Simulation summary

We ran PBEsol on an ultrathin sheet of W2MoS6 (Cm) (1 layer) (remark: doubtful: it includes the strain energy of another functional's geometry) and found that its E_form is -0.98 eV/atom.
We ran PET-MAD-S 1.6 (machine-learned potential) on YRe2GeC (Cmcm) and found that its compression modulus is 190 GPa.
When In on the Zn site (6-fold site) in Zn2Sn3O8 (P63mc) (1 in 4) is calculated with PBEsol, the substitutional energy is 0.02 eV.
We ran PBEsol on the WMoSi4(010) surface (Cmmm) (15.6 Å film) and found that its density of states N(E) averaged over approximately EF ± 0.2 eV is 0.311 states/eV per atom.
We ran PBEsol on Hf on the Y site in YRu2Si2 (I4/mmm) (1 in 5) and found that its density of states N(E) averaged over approximately EF ± 0.4 eV is 0.469 states/eV per atom.
When Ga2SbP (P-4m2) is calculated with PBE, the mixing enthalpy with respect to F-43m GaSb and F-43m GaP is 67.20 meV/atom.
When Au4In4Sn3Sb (Pm) is calculated with r2SCAN, the density of states N(E) averaged over approximately EF ± 0.4 eV is 0.353 states/eV per atom.
When the CdHg2SeTe2(11-20) surface (P3m1) (4.6 Å film) is calculated with MACE-MPA-0 (machine-learned potential), the surface energy γ is 0.10 J m⁻².
We ran PBEsol on the (11-20) surface of BAlAsSb (R3m) (7.7 Å film) and found that its IP is 5.00 eV.
We ran PBEsol on the (100) surface of SiO2 (I41/amd) (7.1 Å film) and found that its IP is 7.21 eV. In the lab, SiO2 (amorphous) shows an ionisation energy of 9.4 eV.
When the C14 ScMn2(10-10) surface (P63/mmc) (4.2 Å film) is calculated with RPBE (remark: doubtful), the density of states N(E) averaged over approximately EF ± 0.2 eV is 1.173 states/eV per atom.
We ran PET-OMat-S (machine-learned potential) on a neutral missing Sr atom in rock salt strontium oxide (32-atom cell, Sr-rich) and found that its energy of formation is 7.31 eV.
When the (11-20) surface of SnSi3 (P3m1) (4.1 Å film, hydrogen-capped) is calculated with PBE, the theoretical energy band gap is 2.65 eV.
When a neutral missing N atom in germanium nitride (Ge3N4) (I-43d) (28-atom cell, N-rich) is calculated with PBE+D3(BJ) (remark: doubtful), the energy of formation is 2.47 eV.
We ran PBE on the ScGaO3(11-20) surface (R-3) (10.4 Å film) and found that its theoretical energy band gap is 3.06 eV.
We ran r2SCAN+rVV10 on F on the O site in cubic antiperovskite lithium oxychloride (1 in 8) (remark: doubtful: it includes the strain energy of another functional's geometry) and found that its substitutional energy is 2.38 eV.
When P on the Se site in ZrTiS2Se2 (P-3m1) (12.5% P) is calculated with PBE+D3(BJ), the density of states N(E) averaged over approximately EF ± 0.4 eV is 0.228 states/eV per atom.
When a neutral Br vacancy in K4Cl3Br (R-3m) (under +1% of biaxial strain in the (0001) plane ({111} on the underlying cubic axes), 32-atom cell) is calculated with PBE, the maximum local spin moment is 0.179 μ_B.
We ran LDA on Ga4P2SbAs (I-4) and found that its me* is 0.07 m₀.
When an ultrathin sheet of Mo3SeS5 (Cm) (1 layer) is calculated with LDA (remark: doubtful), the IP is 5.75 eV.
When Sr2ZrTiO6 (P4mm) is calculated with PBE, the volume is 13.6 Å³ per atom.
We ran PBE on the TiPtSi(110) surface (F-43m) (10.4 Å film) and found that its average distance from each atom to its closest neighbor is 2.492 Å, its z_max − z_min of the slab's atomic positions is 8.390 Å and its shortest nearest-neighbor distance is 2.418 Å.
We ran PBE on Cu3Zn (P-6m2) and found that its density of states N(E) averaged over approximately EF ± 0.4 eV is 0.311 states/eV per atom.
We ran r2SCAN+D3(BJ) on the (001) surface of CdSnO3 (Pnma) (8.3 Å film) and found that its EA is 5.80 eV.
When P on the S site (site 2 of 3) in Cd6S5Se (P-3m1) (1 in 15) is calculated with MACE-MPA-0 (machine-learned potential), the substitutional energy is 1.60 eV.
We ran MACE-MPA-0 (machine-learned potential) on the (100) surface of tetragonal SrHfO3 (I4/mcm) (8.6 Å film) and found that its surface energy γ is 1.22 J m⁻².
We ran PET-OMAD-S (machine-learned potential) on the (010) surface of WTiSi2 (P-6m2) (5.9 Å film) and found that its surface energy γ is 2.23 J m⁻².
We ran PBE on the Fe3C2(110) surface (I4/mmm) (4.0 Å film) and found that its net spin moment is 0.89 μB/atom.
When a neutral Ti-on-Hf antisite defect (site 1 of 4) in Hf4TiS2Se8 (P3m1) (45-atom cell, from the pure elements) is calculated with r2SCAN+D3(BJ), the energy of formation is 0.82 eV.
We ran PBE on the (110) surface of chalcopyrite CuInS2 (I-42d) (3.9 Å film) and found that its IP is 5.39 eV. When CuInS2 (I-42d) is measured, the ionisation energy is 5.05 eV.
When BaAgAs (P63/mmc) is calculated with PET-OMAD-S (machine-learned potential), the volume is 26.9 Å³ per atom. In the lab, BaAgAs (P63/mmc) shows a volume of 27.32 Å³/atom (diffraction).
When a neutral missing W atom (site 2 of 3) in WSiC2 (P3m1) (48-atom cell, from the pure elements) is calculated with r2SCAN+D3(BJ), the energy of formation is 2.45 eV.